Melting point: theory against experiment

B2 ScRu: expt.: 2210 °C, or 2483 K (CsCl type); 2473 K (B2); 2033 K (thermal analysis and Pirani-Alterthum method) | calculated: DFT (r2SCAN) 1903 K; DFT (PBEsol) 1865 K
β-brass (CuZn) (Pm-3m): expt.: 1148 K | calculated: DFT (PBEsol) 843.4 K
AgInTe2 (I-42d): expt.: 692 °C, or 965 K | calculated: DFT (r2SCAN) 919.9 K
fluorite CdF2 (Fm-3m): expt.: 1345 K (cubic); 1100 °C, or 1373 K (cubic) | calculated: DFT (r2SCAN) 1154 K
ScCu2 (I4/mmm): expt.: 1263 K | calculated: DFT (PBEsol) 1099 K
Na3ScF6 (P21/c): expt.: 885 °C, or 1158 K (congruent); 894 °C, or 1167 K (congruent) | calculated: PET-MAD corrected by r²SCAN, by thermodynamic integration 1150 K
B2 RhAl: expt.: 2333 K (phase-diagram study by thermal analysis) | calculated: DFT (r2SCAN) 2667 K; DFT (PBEsol) 2638 K
rock-salt BaS: expt.: 2500 K (CRC Handbook value); 2230 °C, or 2503 K | calculated: DFT (r2SCAN) 2336 K; DFT (PBEsol) 2174 K
KF (Fm-3m): expt.: 865 °C, or 1138 K; 1131 K (CRC Handbook value) | calculated: DFT (r2SCAN) 1046 K
HoAl (Pbcm): expt.: 1115 °C, or 1388 K (incongruent (peritectic decomposition)) | calculated: PET-OMat corrected by r²SCAN, by thermodynamic integration 1474 K
C15 ZrZn2 (Fd-3m): expt.: 1453 K (quoted from phase-diagram compilations); 1454 K (fcc) | calculated: DFT (PBEsol) 1393 K; DFT (r2SCAN) 1375 K
CoB (Pnma): expt.: 1733 K; 1500 °C, or 1773 K (FeB type) | calculated: DFT (r2SCAN) 1878 K